ordered W0.5Mo0.5 (space group Cmmm, #65), +1% uniaxial strain along [001]; MACE-MPA-0 (machine-learned potential); elastic strain energy 1.624 meV/atom; uniaxial normal stress (compression negative) 3.267 GPa
La2PbS4 (space group I-42d), -1.5% uniaxial strain along [110]; PBE; theoretical E_g (direct) 2.240 eV
EuOs4Sb12 (space group Im-3); PBEsol+U; net magnetization 0.40 μ_B/atom [experiment: saturation moment per atom = 0.353 μB (filled skutterudite, single crystal, printed per Eu)]
greenockite (cadmium sulfide); PBEsol; isotropic shear modulus μ (Hill approximation) 17.37 GPa; modulus of elasticity (Hill average) 47.60 GPa; C11 85.67 GPa; C12 52.24 GPa; C13 44.81 GPa [experiment: shear modulus = 15 GPa (hexagonal, polycrystal, 293 K), Young's modulus = 45 GPa, C11 = 83.1 GPa (greenockite, single crystal, 298 K, constant electric field), C12 = 54 GPa, C13 = 47.3 GPa]
Zr3Mn8Al (space group Cm); PBE; theoretical E_g sampled on the k-grid (possibly larger than the full-zone gap, set to 0 when less than 0.1 eV) 0.00 eV
cobalt palladium silicide Co2Pd3Si10 (space group I4/mmm, #139); MACE-MPA-0 (machine-learned potential); minimum optical phonon frequency ω_min at the Γ point (imaginary modes negative) -40.70 cm⁻¹
MnSbSe2I (space group C2/m, #12), +3% biaxial strain in the (001) plane; PBE; maximum local spin moment 4.326 Bohr magnetons; elastic strain energy 8.762 meV/atom; mean in-plane stress (negative in compression) 1.609 GPa
strontium barium fluoride SrBa2F6 (space group P-3m1, #164); r²SCAN; CBM effective mass 0.51 m_0